Compound  Symmetry  System  observed  Method  Remark  Result
Ru2MoNb  P4/mmm, no. 123  -  -  DFT-PBEsol  -  lattice constant a 2.838 Å; lattice constant c 7.401 Å
Al2Ga2Se3S  P3m1, no. 156  phosphorus on the selenium site (PSe) (site 5 of 6), 1 in 18  -  PBE+D3(BJ)  -  lattice constant a 3.716 Å; lattice constant c 31.38 Å; mean distance from the doped site to its 3 nearest neighbours 2.308 Å; change in volume per atom -1.129 %
VTiO4  I-4m2, no. 119  -  -  DFT-PBE  -  lattice constant a 3.762 Å; lattice constant c 9.559 Å; density 3.996 g/cm³; mean distance to the nearest neighbour 1.925 Å; shortest distance between two atoms 1.917 Å
InGaN2  P3m1, no. 156  -  -  DFT-PBEsol  -  lattice constant a 3.354 Å; lattice constant c 5.500 Å
Al5PAs4  I-4m2, no. 119  -  -  DFT-PBEsol  -  lattice constant a 3.990 Å; lattice constant c 28.14 Å; density 3.451 g/cm³; mean distance to the nearest neighbour 2.436 Å; shortest distance between two atoms 2.395 Å
Bi2MnSe4  P-1, no. 2  lead on the bismuth site (PbBi) (7-fold site), 1 in 8  -  DFT (r2SCAN)  not the ground state  lattice constant a 4.084 Å; lattice constant b 6.917 Å; lattice constant c 14.17 Å; mean distance from the doped site to its 7 nearest neighbours 3.174 Å; change in volume per atom -0.815 %
silicon  R-3m, no. 166  substitutional phosphorus dopant (PSi), under -2% of biaxial strain in the (111) plane, 12.5% P  -  DFT-PBEsol  -  lattice constant a 3.766 Å; lattice constant c 9.422 Å; mean distance from the doped site to its 4 nearest neighbours 2.327 Å; change in volume per atom -0.880 %
SnTaSe4  P2/m, no. 10  -  -  PBE+D3(BJ)  -  lattice constant a 5.915 Å; lattice constant b 3.628 Å; lattice constant c 6.770 Å; density 7.037 g/cm³; mean distance to the nearest neighbour 2.620 Å; β of the conventional cell 91.31 °
Ti2Zr2HfN5  C2/m, no. 12  -  -  DFT-PBE  -  lattice constant a 9.965 Å; lattice constant b 4.474 Å; lattice constant c 7.049 Å; β of the conventional cell 134.9 °
tetragonal zircon bismuth vanadate  -  -  a = 7.303, c = 6.584 Å (diffraction)  DFT-PBE  -  lattice constant a 7.398 Å; lattice constant c 6.473 Å
Al4CuTi  I-4m2, no. 119  silver on the copper site (AgCu), 1 in 4  -  DFT-PBE  -  lattice constant a 3.946 Å; lattice constant c 23.82 Å; mean distance from the doped site to its 12 nearest neighbours 2.827 Å; change in volume per atom 1.867 %
rock salt titanium carbide  Fm-3m, no. 225  -  a = 4.319 Å (NaCl type)  DFT-PBE  -  lattice constant a 4.335 Å
AlGa2P2As  P3m1, no. 156  lead on the gallium site (PbGa) (next to 1 As and 3 P), 1 in 8  -  DFT (LDA)  -  lattice constant a 3.916 Å; lattice constant c 9.628 Å; mean distance from the doped site to its 4 nearest neighbours 2.657 Å; change in volume per atom 3.550 %
ceria (CeO2)  Fm-3m, no. 225  lanthanum on the cerium site (LaCe), 1 in 8  -  DFT-PBE  -  lattice constant a 5.497 Å; mean distance from the doped site to its 8 nearest neighbours 2.468 Å; change in volume per atom 1.849 %
Fe3Ge2  P-6m2, no. 187  aluminum on the iron site (AlFe) (next to 6 Fe and 5 Ge), 16.7% Al  -  DFT-PBEsol  -  lattice constant a 3.949 Å; lattice constant c 4.985 Å; mean distance from the doped site to its 11 nearest neighbours 2.596 Å; change in volume per atom 3.670 %
BiSnCuAu  P3m1, no. 156  antimony on the tin site (SbSn), 1 in 9  -  DFT-PBE  -  lattice constant a 4.448 Å; lattice constant c 5.358 Å; mean distance from the doped site to its 6 nearest neighbours 2.872 Å; change in volume per atom 0.043 %